Computed values

Within HSE, the (110) surface of NaSrAs [F-43m] (12.6 Å film) is found to have a mean distance to the nearest neighbour of 3.060 Å, a distance between the film's outermost nuclei of 10.12 Å and a shortest distance between two atoms of 3.033 Å.

Within r²SCAN+D3(BJ), a free-standing 2D crystal of scandium oxyiodide (ScOI) [C2/m, No. 12] (layer count 1) is found to have an ionization energy of 6.02 eV.

Within r²SCAN, the (010) facet of Cu<sub>2</sub>CdSiSe<sub>3</sub>Te [Cm, No. 8] (12.3 Å thick film) is found to have an ionization energy of 5.44 eV.

A selenium-on-germanium substitution (Se<sub>Ge</sub>) (6-fold site) in titanite-type CaGe<sub>2</sub>O<sub>5</sub> [C2/c, No. 15] (1/8 substitution) was studied in r²SCAN, where its substitution energy equals 5.02 eV.

A neutral vacancy on the cadmium sublattice (V<sub>Cd</sub>) (site 2 of 5) in Cd<sub>5</sub>ZnS<sub>4</sub>Te<sub>2</sub> [P3m1, No. 156] (relative to the pure elements, supercell of 36 atoms) was studied in r²SCAN+SOC (remark: doubtful: it includes the strain energy of another functional's geometry), where its formation energy equals 1.83 eV.

The (001) facet of Mg<sub>5</sub>Pt<sub>2</sub> [C2/c, No. 15] (3.7 Å thick film) was studied in HSE (remark: doubtful: it includes the strain energy of another functional's geometry), where its surface energy equals 1.03 J/m².

Within BEEF-vdW, the (100) surface of La2NBi [P4/nmm] (7.2 Å film) is found to have an ionization energy of 3.16 eV.

Within r²SCAN, Ge<sub>5</sub>Si [P-6m2, No. 187] is found to have a lattice constant a of 3.965 Å and a lattice constant c of 19.64 Å.

The (001) facet of CsAuSe<sub>3</sub> [C2/c, No. 15] (10.6 Å thick film) was studied in HSE, where its ionization energy equals 5.47 eV.

In7GaP5As3 [P3m1] was studied in AM05, where its calculated gap between filled and empty levels equals 0.095 eV.

The (101) facet of NbIr<sub>4</sub>Al<sub>5</sub> [P4/mmm, No. 123] (8.7 Å thick film) was studied in SevenNet-l3i5 (machine-learned potential), where its surface energy equals 2.09 J/m².

As measured, GaP (P63mc) has a band gap of 2.19 eV (nanostructure, film, 10 K, photoluminescence excitation). wurtzite gallium phosphide [P6<sub>3</sub>mc, No. 186] was studied in LDA+U+SOC, where its calculated widest gap near the Fermi level equals 1.181 eV and its calculated gap between filled and empty levels equals 1.181 eV.

ZnCdMnNbO6 [P1] was studied in r²SCAN, where its hole mass (harmonic mean over directions) equals 1.293 m_e, its shear modulus (Hill average) equals 67.47 GPa, its Young's modulus (Hill average) equals 175.9 GPa, its largest spin moment on one atom equals 3.387 μB, its energy of mixing from Zn2MnNbO6 and Cd2MnNbO6 in the P1 structure equals 15.76 meV/atom and its Poisson's ratio (Hill average) equals 0.303.

The (100) facet of RbNaO [P4/nmm, No. 129] (10.1 Å thick film) was studied in HSE, where its electron affinity equals 1.09 eV.

Within r²SCAN, the (0001) facet of CsMo<sub>3</sub>S<sub>3</sub> [P6<sub>3</sub>/m, No. 176] (8.8 Å thick film) is found to have an ionization energy of 4.12 eV.

Within r²SCAN, the (11-20) facet of MgPbSe<sub>2</sub> [R3m, No. 160] (10.0 Å thick film) is found to have a surface energy of 0.37 J/m².

Within BEEF-vdW, a tungsten-on-nickel substitution (W<sub>Ni</sub>) in nickel orthosilicate spinel (12.5% W substitution) (remark: doubtful: the moment doesn't fit the electron count, so bands are partly filled on this k-mesh) is found to have a net spin moment of the cell of 14.62 μB and a largest spin moment on one atom of 1.617 μB.

The (10-10) facet of Mg<sub>2</sub>HfPt<sub>3</sub> [P-3m1, No. 164] (7.9 Å thick film) was studied in r²SCAN+D3(BJ)-ATM, where its surface energy equals 1.84 J/m².

Within SevenNet-l3i5 (machine-learned potential), PtSbAs [P21/c] is found to have a volume of 21.8 Å³ per atom.

Within r²SCAN+rVV10, Pt3RhNi2Al6 [I4mm] is found to have a formation energy of -0.90 eV per atom.

Within PET-OMat-S (machine-learned potential), the (0001) facet of EuHg<sub>3</sub> [P6<sub>3</sub>/mmc, No. 194] (10.1 Å thick film) (remark: not the ground state) is found to have a surface energy of 0.40 J/m².

Within HSE, Cd<sub>5</sub>HgS<sub>2</sub>Te<sub>4</sub> [P3m1, No. 156] is found to have a calculated widest gap near the Fermi level of 0.745 eV and a calculated gap between filled and empty levels of 0.745 eV.

A lutetium-on-gadolinium substitution (Lu<sub>Gd</sub>) (site 1 of 3) in monoclinic gadolinium oxide [C2/m, No. 12] (1/12 substitution) was studied in GGA-PBEsol, where its substitution energy equals 0.04 eV.

Within rev-vdW-DF2, Rh<sub>3</sub>In [I4/mmm, No. 139] (remark: doubtful: it includes the strain energy of another functional's geometry) is found to have a formation energy of -0.14 eV per atom.

A sulfur-on-antimony substitution (S<sub>Sb</sub>) (next to 4 Ga and 2 Sb) in ordered In<sub>0.4</sub>Ga<sub>0.6</sub>Sb [F222, No. 22] (1/15 substitution) was studied in r²SCAN, where its substitution energy equals -0.48 eV.

Nb<sub>4</sub>N<sub>5</sub> [I4/m, No. 87] was studied in HISS+SOC, where its calculated band gap equals 0.00 eV.

In the lab, Rb2Ni3S4 (Fmmm) shows a = 5.875, b = 9.926, c = 13.649 Å (powder XRD, on the paper's own axes). Within r²SCAN, Rb<sub>2</sub>Ni<sub>3</sub>S<sub>4</sub> [Fmmm, No. 69] is found to have a lattice constant a of 5.865 Å, a lattice constant b of 9.934 Å, a lattice constant c of 13.80 Å, a density of 3.925 g/cm³, a mean distance to the nearest neighbour of 2.466 Å and a shortest distance between two atoms of 2.197 Å.

Within GGA-PBEsol, Ca3PdZn8 [C2/m] (remark: doubtful: it relaxed to a cell whose proportions differ from the given one's by over 8%) is found to have a density of states within about 0.4 eV of the Fermi level of 0.418 states/eV per atom.

Within MS-PBEl, the (110) surface of WMo2Cr [P4/mmm] (8.7 Å film) is found to have a work function of 4.59 eV.

ordered In<sub>0.8</sub>Al<sub>0.1</sub>Ga<sub>0.1</sub>P<sub>0.6</sub>Sb<sub>0.4</sub> [C2, No. 5] was studied in GGA-PBEsol, where its formation energy equals -0.14 eV per atom.

ordered WS<sub>0.25</sub>Te<sub>1.75</sub> [P3m1, No. 156] was studied in GGA-PBEsol, where its calculated gap between filled and empty levels equals 0.040 eV.

A neutral Si vacancy in TiNbSi2As2 [P4mm] (24-atom cell) was studied in r²SCAN, where its density of states within about 0.4 eV of the Fermi level equals 0.353 states/eV per atom.